DFT results

Compound & Symmetry & Case & Functional & Remark & Result & observed \\
\hline
BaCaVO(PO4)2 & P21/c & - & the RPA on the spins' coupling (on r2SCAN+U's orbitals) & too small to rank the orders & lead of parallel spins by the RPA 0.0 meV per magnetic atom & - \\
Mg2CdSe3 & Cc & - & r2SCAN & - & volume 27.0 Å³/atom & - \\
Ca3BN3 & P4/mmm & - & the RPA on formation and cohesion (on r2SCAN's orbitals) & - & cohesive energy by the RPA 4.67 eV per atom; formation energy by the RPA -1.15 eV per atom & - \\
cubic PbNi6Y12(100) & Im-3 & spin-restricted & PBEsol & - & surface energy 1.27 J/m2 & - \\
inverse perovskite AlTi3N & - & - & PBEsol+DMFT at 600 K with a fixed double counting & - & magnetic ions' share of the states at the poorer edge of the gap by DMFT, taken as 0 if there is no gap or a wide band sets it 0.00 % & - \\
monoclinic Pb2MoO5 (dilead molybdate) & C2/m & - & derived from DFT (r2SCAN) & - & band gap of the r2SCAN run from which G0W0 starts 3.11 eV & - \\
orthorhombic IrLa2B10 & Pbam & - & HSE06 & - & calculated band gap 0.00 eV & - \\
monoclinic MoZrO5(110) & C2/c & - & r2SCAN & - & surface energy 0.51 J/m2 & - \\
tetragonal FeSc2 & I4/mcm & spin-restricted & r2SCAN & - & energy of formation 0.17 eV/atom & - \\
Ti2Ni3Be & P63/mmc & - & r2SCAN & - & largest atomic moment 0.51 μB; magnetisation 0.27 T; size of the spin polarisation at Fermi level 27 %; lead of parallel spins over the best other order 17 meV per magnetic atom & - \\
α-silver antimony sulfide & C2/c & - & r2SCAN+rVV10 & - & bulk modulus 32 GPa & - \\
tetragonal Ir2Ti2Dy & I4/mmm & - & r2SCAN & - & volume 19.1 Å³/atom & - \\
tetragonal Ir4SrB4(310) & P42/n & - & r2SCAN & - & work function 4.37 eV & - \\
Eu2Pd3AuGe4 & P-4m2 & - & r2SCAN & - & largest atomic moment 6.77 μB; magnetisation 0.00 T; size of the spin polarisation at Fermi level 0.00 %; lead of parallel spins over the best other order -11.6 meV per magnetic atom & - \\
orthorhombic CdSiAsP & I212121 & - & r2SCAN & - & net moment 0.00 μB/atom & - \\
orthorhombic CoVNb & Amm2 & - & PBEsol & - & volume 13.4 Å³/atom & - \\
cubic Li6O5PCl & F-43m & - & r2SCAN & - & shear modulus 29 GPa; Young's modulus 76 GPa & - \\
hexagonal Mn6ScGe6 & P6/mmm & - & r2SCAN & - & largest atomic moment 2.42 μB; magnetisation 0.00 T; size of the spin polarisation at Fermi level 0.00 %; lead of parallel spins over the best other order -15 meV per magnetic atom & ordered moment 1.94 μB (for Mn, 300 K, neutron powder diffraction) \\
Zr4Ir & I4/m & (210) surface & r2SCAN+rVV10 & - & surface energy 1.97 J/m2 & - \\
tetragonal Nb4HfBa3O15 & P4bm & - & r2SCAN+rVV10 & - & bulk modulus 147 GPa & - \\
KNa3Al4Si4O16 & P63 & - & r2SCAN+rVV10 & - & energy of formation -3.02 eV/atom & - \\
Ti2Sn3O10 & P21 & (101) surface & r2SCAN & - & surface energy 1.37 J/m2 & - \\
orthorhombic Ac3SiTe2 & Fddd & - & r2SCAN+rVV10 & - & energy of formation -1.53 eV/atom & - \\
tetragonal Au4Cu3Pd(110) & P4/mmm & - & r2SCAN & - & work function 4.97 eV & - \\
tetragonal AgBSe2 & I-42d & - & HSE06+D3 & - & energy of formation -0.15 eV/atom & - \\
monoclinic CrLi2O3 & C2/c & - & derived from the RPA on the spins' coupling (on r2SCAN+U's orbitals) & too small to rank the orders & lead of the best antiparallel order over parallel spins by the RPA 2 meV per magnetic atom & - \\
orthorhombic Co5Ti & Cmmm & compare: mixture & RPBE against the same mixture relaxed again & - & energy in RPBE above the mixture of its competing phases -10 meV per atom & - \\
trigonal VAl2F9 & P-3m1 & - & r2SCAN+U & the magnetic order is undecided & largest atomic moment 1.54 μB; magnetisation 0.15 T; lead of parallel spins over the best other order 0.0 meV per magnetic atom & - \\
rhombohedral lanthanum ferrite & - & - & HSE06 & - & volume 12.1 Å³/atom & LaFeO3 (Pnma): volume 12.14 Å³/atom (275 K, diffraction) \\
monoclinic Ge2Te3 & C2/m & - & G0W0@r2SCAN (with r2SCAN's spin-orbit coupling added) & - & calculated least direct gap by G0W0 with spin-orbit coupling 1.58 eV; calculated excess of the least direct gap over the band gap by G0W0 with spin-orbit coupling 0.19 eV & - \\
orthorhombic Sn2Ga6Fe & Amm2 & - & r2SCAN & - & volume 18.8 Å³/atom & - \\
orthorhombic MgSc3C4 & Immm & - & r2SCAN & - & energy of formation -0.01 eV/atom & - \\